Computed values

ordered Li₀.₈Na₀.₂F (No. 139); SevenNet-l3i5 (machine-learned potential); volume: 9.6 Å³ per atom
NiAs-type NiBi (P63/mmc); PBEsol; volume: 18.9 Å³ per atom
hcp Ru, at 6 GPa; PET-OMAD-S (machine-learned potential); volume: 13.1 Å³ per atom [measured: Ru (P63/mmc) at ambient pressure: volume 13.57 Å³/atom (diffraction)]
HfMoCN (P3m1); LDA; volume: 10.7 Å³ per atom
Cd₅S₂SeTe₂ (No. 119); PBE; volume: 30.7 Å³ per atom
langasite-type Ba₃Ga₃Si₂NbO₁₄; LDA; volume: 13.8 Å³ per atom
zinc-blende AlP (No. 216); PBE; volume: 20.9 Å³ per atom
TiWMoSi6 (Fmm2); MACE-MPA-0 (machine-learned potential); volume: 13.5 Å³ per atom
CuBiO₂ (No. 166); MACE-MPA-0 (machine-learned potential); volume: 13.7 Å³ per atom
B2NP (R3m); PBE; volume: 8.9 Å³ per atom
AgAu₂Sn (No. 25); r2SCAN; volume: 18.9 Å³ per atom
YCrO₃ (No. 62), -1% biaxial strain in the (100) plane; PBE (remark: not the ground state); volume: 11.0 Å³ per atom
4H-ZnS (P63mc); PBEsol; volume: 19.2 Å³ per atom [measured: volume 19.81 Å³/atom (4-layer polytype, diffraction)]
Co₂Pd₃Si₁₀ (No. 139); r2SCAN; volume: 14.4 Å³ per atom
CrIr₃ (No. 221); r2SCAN; volume: 13.9 Å³ per atom
CsLaMoO₅ (No. 129), at 3 GPa; PBEsol; volume: 17.2 Å³ per atom
PbSrHf₂O₆ (No. 123), at 12 GPa; SevenNet-l3i5 (machine-learned potential); volume: 13.4 Å³ per atom
ordered Ge₀.₄Si₀.₆ (No. 8), -2% biaxial strain in the (010) plane; GFN1-xTB (tight binding); volume: 22.3 Å³ per atom
Li₄NbCo₃O₈ (No. 166); MACE-MPA-0 (machine-learned potential); volume: 9.6 Å³ per atom
Li2RhPtGa4 (R-3m), -1% biaxial strain in the (0001) plane; CHGNet 0.3.0 (machine-learned potential); volume: 14.4 Å³ per atom
TaPtS₄ (No. 12), at 1 GPa; PBE+D3(BJ); volume: 18.6 Å³ per atom
NbW2MoS5Te3 (Pm); LDA; volume: 20.1 Å³ per atom
Ge11Sn (P3m1); MACE-MPA-0 (machine-learned potential); volume: 24.3 Å³ per atom
PbHg3SeTe3 (P4/mmm), at 4.5 GPa; PBEsol; volume: 25.7 Å³ per atom
Ga₄AlP₂Sb₃ (No. 160); PW91; volume: 26.6 Å³ per atom
ordered Mg₀.₅Cd₀.₅S (No. 156); BLYP; volume: 26.0 Å³ per atom
Ta₃NbC₃Si (No. 71); LDA; volume: 12.1 Å³ per atom
Al2NP (Cm); PBEsol; volume: 14.7 Å³ per atom
RuIn₂ (No. 70); PBEsol; volume: 18.0 Å³ per atom
AlB5N6 (Cm), +2.4% biaxial strain in the (001) plane; LDA; volume: 6.7 Å³ per atom
SnSi9 (R3m); PBE; volume: 21.8 Å³ per atom
Hf3Ti2Ga3 (P63/mcm); PET-OMat-S (machine-learned potential); volume: 18.3 Å³ per atom